Simulation summary

formula  symmetry  system  expt.  theory  theoretical energy band gap [eV]
triclinic C5H5NTe3  P-1, triclinic  -  -  SOGGA  0.37
LaAg3O4  Pm-3n  -  -  HSEsol  0.00
tetragonal ScMn2Ga5  I4/mmm, tetragonal  AFM stacking of FM (110) layers  -  r2SCAN  0.00
hexagonal YNaO2  P63/mmc, hexagonal  -  -  PBE0  4.03
triclinic Ba2BiNbO6  P-1, triclinic  -  Ba2BiNbO6 (double perovskite, R-3): band gap = 2.8 eV (film, 300 K, UV-vis-NIR absorption)  LDA  1.99
Cu2HgSnS4  I-42m  -  optical gap = 0.9 eV (at an unstated temperature)  PBEsol+D3(BJ)  0.00
MnAu8Cu2  C2/m  -0.75% biaxial strain in the (100) plane  -  HSE06  0.00
triclinic As2S7  P-1, triclinic  -  -  r2SCAN+D3(BJ)  1.37
trigonal Co4Pd3Ni3  P3m1, trigonal  under uniaxial strain of +1% in the [11-20] direction  -  BEEF-vdW  0.00
orthorhombic Al3In3P2N3Sb  Pmm2, orthorhombic  under biaxial strain of -0.5% in the (100) plane  -  PBEsol  0.00
TaTiCo6  Pmm2  +1% biaxial strain in the (001) plane  -  PBEsol  0.00
Cs2ScAlF4Cl4  I4/mmm  on the lattice of Rb2ScAlF4Cl4  -  SG4  4.54
orthorhombic LaTaO4  Cmc21, orthorhombic  under uniaxial strain of +1.5% in the [100] direction  -  vdW-DF3-opt2  3.23
ScSeF  Pmmn  -  -  DSH  2.50
MoAsF6  R-3  -  -  HSE06  3.49
orthorhombic Sr2TaNbO7  Amm2, orthorhombic  -  -  PBEsol  2.59
tetragonal WNi2Si2  I4/mmm, tetragonal  -  -  PBEsol+SOC  0.00
Ba3InO4F  I4/mcm  -  -  HSE06  4.75
tetragonal Ta2Cr  I4/mmm, tetragonal  under uniaxial strain of -0.5% in the [110] direction  -  HSEsol+SOC  0.00
trigonal Ni2CuIn2  P-3m1, trigonal  ε_biax = +3% in the (0001) plane, all other strains zero  -  optB88-vdW  0.00
tetragonal TaAg  P4/nmm, tetragonal  -  -  PBEsol  0.00
trigonal SrPb2As2  P-3m1, trigonal  -  -  HSE06  0.47
monoclinic Sn3SSeTe  C2, monoclinic  -  -  AM05  0.00
BiAs2Te3  P-3m1  +1.2% shear strain between [1-100] and [0001]  -  SCAN+rVV10  0.00